First-principles data

Formula & Space group & Case & Method & Remark & Result & lab value \\
\hline
Mg$_3$RhCu$_2$ & P-3m1, No. 164 & - & PET-OMat-S (machine-learned potential) & without LO-TO splitting & highest phonon wavenumber at q = 0 (without LO–TO splitting) 289 1/cm & - \\
SrMgCu$_2$Cd$_2$ & P-3m1, No. 164 & - & HSE06 & - & D(E) averaged from about 0.2 eV below to about 0.2 eV above E$_F$ 0.361 states/eV per atom & - \\
Ba$_5$Sb$_2$OTe & P4/mmm, No. 123 & - & MACE-MPA-0 (machine-learned potential) & - & heat of formation -1.57 eV per atom & - \\
BaCa3MgTe5 & Cm & - & r2SCAN & - & lowest zone-center optical phonon frequency (negative if imaginary) 45.79 1/cm & - \\
Cr & Im-3m & - & r2SCAN & - & maximum phonon frequency at Γ (simulation cell) 300.8 1/cm; VRH Poisson's ratio 0.304; longitudinal sound speed in the polycrystalline material 7.701 km s⁻¹; speed of sound (shear waves, polycrystal) 4.089 km s⁻¹; Debye temperature derived from elastic moduli 608.1 K & Poisson's ratio = 0.21 (polycrystal, 295 K), longitudinal speed of sound = 6608 m/s (293 K), transverse speed of sound = 3.86 km/s, Debye temperature = 630 K (low-temperature value) \\
LaNi2As2 & P-3m1 & on the lattice of SrNi2As2 & r2SCAN & - & D(E) averaged from about 0.2 eV below to about 0.2 eV above E$_F$ 0.663 states/eV per atom; direction-averaged ω$_p$ 3.961 eV; unscreened plasma energy in the basal plane 4.015 eV; c-axis unscreened plasma energy 3.851 eV; ρ$_{0λ}$ averaged over transport directions 14.40 10⁻¹⁶ Ω m²; in-plane ρλ product 13.80 10⁻¹⁶ Ω m² & - \\
ilmenite-type calcium metastannate & - & ε$_{biax}$ = +2% in the (0001) plane & r2SCAN & - & mean atomic volume 13.7 A^3/atom & unstrained CaSnO3 (R-3): volume = 13.29 Å³/atom (diffraction) \\
CaYPd$_4$Zn$_2$ & P-6m2, No. 187 & - & MACE-MPA-0 (machine-learned potential) & - & lowest zone-center optical phonon frequency (negative if imaginary) 54.23 1/cm & - \\
NbPt3 & Pm-3m & - & PBEsol & without LO-TO splitting & highest phonon wavenumber at q = 0 (without LO–TO splitting) 170 1/cm & - \\
LaGaSi & C2/m & - & r2SCAN & - & D(E) averaged from about 0.2 eV below to about 0.2 eV above E$_F$ 0.406 states/eV per atom; direction-averaged ω$_p$ 2.897 eV; ρ$_{0λ}$ averaged over transport directions 29.40 10⁻¹⁶ Ω m² & - \\
PbCd$_5$Te$_5$S & R3, No. 146 & - & r2SCAN & - & heat of formation -0.52 eV per atom & - \\
MgBi$_2$Te$_4$ & R-3m, No. 166 & shear strain of +2.4% between the [0001] and [1-100] directions & HSE06+D3(BJ) & without LO-TO splitting & highest phonon wavenumber at q = 0 (without LO–TO splitting) 234 1/cm & - \\
TaAl$_2$W$_3$ & P4/mmm, No. 123 & - & TPSS & - & heat of formation 0.09 eV per atom & - \\
InTiPt$_6$ & P4/mmm, No. 123 & - & PBEsol & - & mean atomic volume 15.3 A^3/atom & - \\
InMnP & P4/nmm, No. 129 & lattice parameters set to MgMnP values & r2SCAN & - & net magnetic moment μ 0.49 μ_B/atom & - \\
ordered Mg$_{0.5}$Zn$_{0.5}$O & P-4m2, No. 115 & under biaxial strain of -4.5% in the (001) plane, other dimensions fixed & PET-OMat-S (machine-learned potential) & - & total energy per atom referenced to zero strain 44.64 meV atom⁻¹; mean in-plane stress σ$_∥$ (positive = tensile) -14.17 GPa & - \\
KRhTe$_2$ & P-3m1, No. 164 & - & r²SCAN+D3(BJ)-ATM & without LO-TO splitting & highest phonon wavenumber at q = 0 (without LO–TO splitting) 201 1/cm & - \\
2H-tungsten(IV) selenide & - & shear strain of +2.25% between the [1-100] and [11-20] directions & rVV10 & - & lowest zone-center optical phonon frequency (negative if imaginary) 20.55 1/cm & - \\
D022 VPt$_3$ & I4/mmm, No. 139 & uniaxially strained by +1.5% along [110] & PBEsol & - & lowest zone-center optical phonon frequency (negative if imaginary) 115.2 1/cm & - \\
KHfTe2 & R3m & - & mTASK & - & calculated band-gap energy 0.00 eV & - \\
Zn$_2$Ge & Fm-3m, No. 225 & - & r2SCAN & - & mean atomic volume 17.6 A^3/atom & - \\
rock-salt CaSe & Fm-3m & +0.5% uniaxial strain along [111] & optB88-vdW & - & mean atomic volume 26.4 A^3/atom & - \\
NbGa & Cmcm & - & HSE06 & - & speed of sound (shear waves, polycrystal) 3.008 km s⁻¹; Debye temperature derived from elastic moduli 394.2 K & - \\
Mg3BN3 & P63/mmc & -0.75% biaxial strain in the (0001) plane & rVV10 & - & lowest zone-center optical phonon frequency (negative if imaginary) 52.28 1/cm & - \\